Calculated properties

Q: What does r²SCAN+rVV10 give for La3Ac2Ni6Si6 (I4/mmm)?
A: The volume per atom is 19.5 A^3/atom.

Task: estimate the HSE06, with the vacuum from r²SCAN+rVV10 result for the (100) surface plane of La₂MoO₄(Te₂O₅)(TeO₃) (Pnma, no. 62).
Answer: IP_HSE06 7.62 eV and depth of the HSE06 conduction band edge below the vacuum level at the most stable surface 3.32 eV

Q: What does PBEsol barriers and modes in the five-frequency model give for solute Sb in host Ag (T = 440 °C, −1.5 GPa applied) (remark: positive pressure is hydrostatic tension)?
A: The log10 of the impurity diffusion coefficient in cm² s⁻¹ is -13.86.

Task: estimate the r²SCAN+rVV10 result for CsPd₃Bi₂ (P3̄m1, no. 164).
Answer: net magnetic moment μ 0.00 μ_B/atom

Task: estimate the VASP (PBEsol) result for WS₂ containing 10^19 As atoms/cm³, grown at 900 °C and anion richness 0.1 (0 = anion-poor, 1 = anion-rich) (remark: an upper limit).
Answer: compensating charge density (log10 of the value in cm⁻³) 12

Task: estimate the r2SCAN meta-GGA result for the (101̄4) surface plane of NaLuO₂ (R3̄m, no. 166).
Answer: ionization potential 4.50 eV

Task: estimate the HSE (33% exact exchange) defect energies in mass action result for GaAs, doped with 10^19.85 cm⁻³ Be and 10^18.8 cm⁻³ Te, grown at 1000 °C with anion share 0.65 and 10^−1 bar of hydrogen, annealed at 475 °C.
Answer: log₁₀(p/cm⁻³) 19.81, compensating charge density (log10 of the value in cm⁻³) 18.48 and dopant supersaturation -0.189 eV

Q: What does VASP (PBEsol) give for −0.55%-strained Si with [P] = 3 × 10¹⁴ cm⁻³?
A: The BE is 34.1 meV, the RMS radius is 3.30 nm and the freeze-out temperature T_f is 51.5 K.

Q: What does PBE with harmonic transition-state theory and trapping give for hydrogen dissolved in Rh alloyed with 100 ppm Pd at 135 °C under +1.5 GPa (remark: positive pressure is hydrostatic tension)?
A: The apparent diffusivity (log10 of the value in m²/s) is -12.15 and the log₁₀[Φ/(mol m⁻¹ s⁻¹ Pa^(−1/2))] is -14.91.

Task: estimate the r2SCAN meta-GGA result for ZrCu₂P₂ (P3̄m1, no. 164).
Answer: density ρ 6.04 g/cc, energy relative to the most stable decomposition products -79 meV/atom, cohesive energy 4.83 eV atom⁻¹ and total DOS at the Fermi energy 0.11 per eV per atom

Q: What does DFT (PBE) give for the (010) surface plane of BaTh₄Ir₅ (Cmcm, no. 63)?
A: The specific surface energy is 0.15 J m⁻².

Q: What does r2SCAN meta-GGA give for Si: the Si(001) surface with 1 Cl, 2 F and 1 H added, structure b639f7?
A: The energy relative to the initial configuration is -3.31 eV.

Task: estimate the RPBE result for the (001) surface of LaIrZnSn2 (P4/nmm).
Answer: ΔE_C (RPBE) 3.41 eV, ΔE_CH₃* (RPBE) 0.76 eV and E_ads(C) − E_ads(CH₃) (RPBE) 2.66 eV

Task: estimate the r2SCAN meta-GGA result for TbRhPb (P-62m).
Answer: density ρ 11.89 g/cc, energy relative to the most stable decomposition products -72 meV/atom and total DOS at the Fermi energy 0.55 per eV per atom

Q: What does optB86b-vdW give for BiSbBr₆ (R3, no. 146)?
A: The calculated minimum direct energy gap is 2.35 eV.

Task: estimate the VASP (RPBE) result for the +1.5% strained Pd₃Cu/Pd(111) surface at 180 °C.
Answer: d-band center ε_d -1.44 eV, minimum energy change for swapping with a second-layer atom -0.18 eV, metal–adsorbate stretching frequency of CO adsorbed atop 444 cm^-1 and desorption temp. 517 K

Q: What does r²SCAN+rVV10 give for Ba2AuO2I (C2/m)?
A: The net magnetic moment μ is 0.00 μ_B/atom.

Q: What does r2SCAN meta-GGA give for B2 TiCo (Pm3̄m, no. 221)?
A: The ΔE_f is -0.41 eV atom⁻¹.
As measured, it has a formation enthalpy of -82.6 kJ/mol (298 K, direct synthesis calorimetry).

Task: estimate the r2SCAN meta-GGA result for the (110) surface of RhBe (Pm-3m).
Answer: specific surface energy 2.43 J m⁻²

Q: What does our DFT code (PBEsol) give for HfO2: the (−111) surface of monoclinic HfO2 with 5 F and 1 H added, and 2 O removed, structure cdc8d5?
A: The energy relative to the initial configuration is -1.56 eV.

Task: estimate the a learned potential, which relaxed it where DFT didn't result for SrMo2N3 (P-6m2).
Answer: MLIP-relaxed volume 11.33 A^3/atom, formation energy E_f from a purely MLIP-based relaxation -0.531 eV atom⁻¹ and energy above the hull after geometry optimization with a machine-learning force field alone 157 meV/atom

Q: What does r2SCAN meta-GGA give for DyCo₂Si₂ (I4/mmm, no. 139)?
A: The ΔE_f is -0.77 eV atom⁻¹.

Task: estimate the DFT (PBEsol) result for ErNiPb (F-43m).
Answer: ΔE_f -0.43 eV atom⁻¹

Task: estimate the HSE06 hybrid DFT result for Al₂CO (aluminium monoxycarbide) (Pmc2₁, no. 26).
Answer: net magnetic moment μ 0.00 μ_B/atom